Calculated properties

MoPd [Pmma]
functional: DFT-PBEsol
heat of formation: 0.0 eV per atom

aluminium antimonide (AlSb), +1.6% (110) biaxial strain
functional: PET-OMat-S (machine-learned potential)
elastic strain energy: 5.030 meV per atom
half-trace of the in-plane stress tensor (compression negative): 1.607 GPa

rhombohedral ordered Mg0.2Hg0.8S0.8Se0.2 [R3m], +1.6% (0001) biaxial strain
functional: PBEsol+D3(BJ)
cell volume per atom: 25 Å^3/atom

tetragonal Cr2RhAu5 [I4/mmm]
functional: rVV10
total magnetic moment per atom: 1.0 μ_B/atom

cubic Y3ScPt4Sb4 [P-43m]
functional: DFT-PBEsol
hole eff. mass (directional harmonic avg.): 0.133 m0
arithmetic mean of the Voigt and Reuss shear moduli: 54.62 GPa
E_Hill: 141.2 GPa
highest Gamma-point phonon wavenumber of the calculated cell: 232.7 cm⁻¹
mixing energy relative to YPtSb and ScPtSb in the F-43m structure: 6.313 meV per atom
Poisson's ratio νH in the Hill approximation: 0.293

monoclinic ScLu2AlO6 [C2/m]
functional: hybrid DFT (HSE06)
heat of formation: -3.5 eV per atom

cubic MgZrIrIn [F-43m], +3% (001) biaxial strain
functional: r2SCANh
computed direct gap Eg,dir: 1.977 eV
elastic strain energy: 12.59 meV per atom
half-trace of the in-plane stress tensor (compression negative): 3.963 GPa

HfTa2W3 [Cmm2]
functional: DFT (r2SCAN)
D_calc: 17.42 g cm⁻³
mean nearest-neighbour (NN) spacing: 2.753 angstrom
a: 3.217 angstrom
cell length b: 4.645 angstrom
lattice constant c: 13.93 angstrom
average distance from the Hf site to its 14 nearest neighbors: 3.080 angstrom

orthorhombic ordered Ge0.25Sn0.625Si0.125 [Cmm2], +3% (001) biaxial strain, out-of-plane dimension fixed
functional: hybrid DFT (HSE06)
DOS within ~0.2 eV of EF: 0.050 states/eV per atom
elastic strain energy: 19.41 meV per atom
half-trace of the in-plane stress tensor (compression negative): 3.058 GPa

rock-salt lead monoselenide [Fm-3m], applied [001]–[110] shear of +1.8%
functional: DFT-PBEsol
lowest optical phonon frequency at Γ (imaginary shown as negative): 50.66 cm⁻¹

8H-carborundum [P63mc], +1.5% [1-100] uniaxial strain
functional: DFT-PBEsol
cell volume per atom: 10 Å^3/atom
experimental value: unstrained SiC (8-layer polytype, P63mc): volume = 10.34 Å³/atom (diffraction)

tetragonal ordered SrHf0.5Zr0.5O3 [I4/m]
functional: DFT (r2SCAN)
remark: doubtful: two programs disagree under PBEsol
ε(0): 39

monoclinic Mn2W [C2/m]
functional: SevenNet-l3i5 (machine-learned potential)
heat of formation: 0.0 eV per atom

Cu2CdPbS2Se2 [C2], +1.2% shear strain between [010] and [100]
functional: DFT-PBEsol
remark: without LO-TO splitting
maximum zone-center phonon frequency (no LO-TO splitting): 287 cm⁻¹

Rb3CrO3F3 [R3]
functional: DFT-PBEsol
arithmetic mean of the Voigt and Reuss shear moduli: 11.32 GPa
E_Hill: 30.44 GPa
elastic stiffness constant C11: 49.80 GPa
elastic stiffness constant C12: 28.84 GPa
elastic stiffness constant C13: 24.05 GPa

tetragonal Co4Rh [I4/m]
functional: PBEsol+SOC
computed band gap Eg: 0.0 eV

BaS [R3m]
functional: GW (G0W0@r2SCAN)
computed band gap Eg: 3.8 eV
experimental value: BaS (rock salt, Fm-3m): band gap = 3.8 eV

rhombohedral LiLaTe2 [R-3m]
functional: r2SCAN-L
heat of formation: -1.5 eV per atom

monoclinic Sb3GaSe4Te2 [Cm]
functional: rVV10
a: 20.01 angstrom
cell length b: 4.177 angstrom
lattice constant c: 7.107 angstrom
D_calc: 5.638 g cm⁻³
mean nearest-neighbour (NN) spacing: 2.752 angstrom
β (conventional cell): 93.86 deg

Sc2InGaN4 [C2/m]
functional: hybrid DFT (HSE06)
cell volume per atom: 11 Å^3/atom

orthorhombic HfSn3Zr4N2 [Fmmm]
functional: DFT (LDA)
remark: doubtful: it includes the strain energy of another functional's geometry
heat of formation: -0.6 eV per atom

trigonal HfRuI6 [P-31m]
functional: rVV10
remark: without LO-TO splitting
maximum zone-center phonon frequency (no LO-TO splitting): 187 cm⁻¹

orthorhombic In3B2As5 [Imm2]
functional: DFT (r2SCAN)
cell volume per atom: 22 Å^3/atom

tetragonal ordered TiPtSn0.5Si0.5 [P-4m2]
functional: HSE12s
cell volume per atom: 18 Å^3/atom